First-principles data

Task: estimate the r²SCAN result for Ge1 I1 Na1 O6 in P312 (ε$_{biax}$ = -3% in the (0001) plane, all other strains zero) (remark: without LO-TO splitting).
Answer: highest zone-center phonon frequency 750 cm⁻¹

Task: estimate the PET-MAD-S 1.6 (machine-learned potential) result for Cl6 P1 Rb1 in C2/m (remark: without LO-TO splitting).
Answer: highest zone-center phonon frequency 446 cm⁻¹

Q: What does PET-OMat-S (machine-learned potential) give for Ag1 Au2 Cu1 In1 in P3m1 (remark: without LO-TO splitting)?
A: The highest zone-center phonon frequency is 173 cm⁻¹.

Q: What does GGA-PBEsol give for K1 Na1 O4 Se1 in I$\bar{4}$ (remark: without LO-TO splitting)?
A: The highest zone-center phonon frequency is 849 cm⁻¹.

Task: estimate the SevenNet-l3i5 (machine-learned potential) result for Fe3 Ge1 Rh4 in P4/mmm (pressurized to 8 GPa) (remark: doubtful: it relaxed to a cell whose proportions differ from the given one's by over 8%; without LO-TO splitting).
Answer: highest zone-center phonon frequency 332 cm⁻¹

Q: What does rev-vdW-DF2 give for Pb6 S5 Te1 in C2/m (remark: without LO-TO splitting)?
A: The highest zone-center phonon frequency is 202 cm⁻¹.

Q: What does GGA-PBEsol give for CuAlGaS3Br in Cm (remark: without LO-TO splitting)?
A: The highest zone-center phonon frequency is 449 cm⁻¹.

Task: estimate the GGA-PBEsol result for rhombohedral Sb in R-3m (-0.5% biaxial strain in the (11-20) plane) (remark: without LO-TO splitting).
Answer: highest zone-center phonon frequency 139 cm⁻¹
When unstrained Sb (R-3m) is measured, the highest zone-centre phonon is 150.8 cm⁻¹ (single crystal, 290 K, femtosecond pump-probe reflectivity).

Task: estimate the r²SCAN result for Sr2Ca2As2S in I4/mmm (remark: without LO-TO splitting).
Answer: highest zone-center phonon frequency 451 cm⁻¹

Task: estimate the PET-MAD-S 1.6 (machine-learned potential) result for Au2 Cu1 Ga3 Sn3 Zr3 in P$\bar{1}$ (ε$_{biax}$ = -3% in the (010) plane, all other strains zero) (remark: without LO-TO splitting).
Answer: highest zone-center phonon frequency 255 cm⁻¹

Task: estimate the rVV10 result for α-As$_2$Se$_3$ (biaxial ε$_∥$ = +0.75%, (010) plane) (remark: without LO-TO splitting).
Answer: highest zone-center phonon frequency 255 cm⁻¹

Task: estimate the DFT-LDA result for Cu1 Ge1 P2 in I$\bar{4}$2d (remark: without LO-TO splitting).
Answer: highest zone-center phonon frequency 367 cm⁻¹

Q: What does GGA-PBEsol give for Ag2 Cd1 S2 Se2 Ti1 in Fmm2 (remark: without LO-TO splitting)?
A: The highest zone-center phonon frequency is 396 cm⁻¹.

Task: estimate the GGA-PBEsol result for pyrite PtN$_2$ (ε$_{biax}$ = +2.4% in the (001) plane, all other strains zero) (remark: without LO-TO splitting).
Answer: highest zone-center phonon frequency 874 cm⁻¹
In experiments on unstrained PtN2 (Pa-3), the highest zone-centre phonon is 891 cm⁻¹ (Raman).

Q: What does GFN1-xTB (tight binding) give for ordered Si$_{0.5}$Ge$_{0.1}$Sn$_{0.4}$ in I$\bar{4}$m2 (pressurized to 8 GPa) (remark: without LO-TO splitting)?
A: The highest zone-center phonon frequency is 420 cm⁻¹.

Q: What does GGA-PBEsol give for Ni1 Ru2 in C2/c (remark: without LO-TO splitting)?
A: The highest zone-center phonon frequency is 276 cm⁻¹.

Task: estimate the r²SCAN result for Ca2CuO3 in Immm (-3% uniaxial strain along [100]) (remark: without LO-TO splitting).
Answer: highest zone-center phonon frequency 650 cm⁻¹
When unstrained Ca2CuO3 (Immm) is measured, the highest zone-centre phonon is 670 cm⁻¹ (powder, FTIR transmission).

Task: estimate the MACE-MPA-0 (machine-learned potential) result for YCuSeTe in R-3m (on the lattice of LaCuSeTe) (remark: without LO-TO splitting).
Answer: highest zone-center phonon frequency 180 cm⁻¹

Q: What does r²SCAN give for Li5 P1 Se1 in P4/mmm (remark: without LO-TO splitting)?
A: The highest zone-center phonon frequency is 464 cm⁻¹.

Q: What does r²SCAN give for ordered Ca$_{0.25}$Sr$_{0.75}$S in P4/mmm (remark: without LO-TO splitting)?
A: The highest zone-center phonon frequency is 283 cm⁻¹.

Task: estimate the r2SCAN+D3(BJ) result for Ca1 I6 Mg1 V1 in P312 (remark: without LO-TO splitting).
Answer: highest zone-center phonon frequency 229 cm⁻¹

Task: estimate the r2SCAN+rVV10 result for ordered Sn$_{0.75}$Ge$_{0.25}$Se in Pm (uniaxial [010] strain of -2.25%, laterally clamped) (remark: without LO-TO splitting).
Answer: highest zone-center phonon frequency 212 cm⁻¹

Task: estimate the GGA-PBEsol result for Ag2 Sn1 Te3 in Cmc2$_1$ (remark: without LO-TO splitting).
Answer: highest zone-center phonon frequency 188 cm⁻¹

Task: estimate the GGA-PBEsol result for Al1 As3 Bi3 In5 in P3m1 (remark: without LO-TO splitting).
Answer: highest zone-center phonon frequency 334 cm⁻¹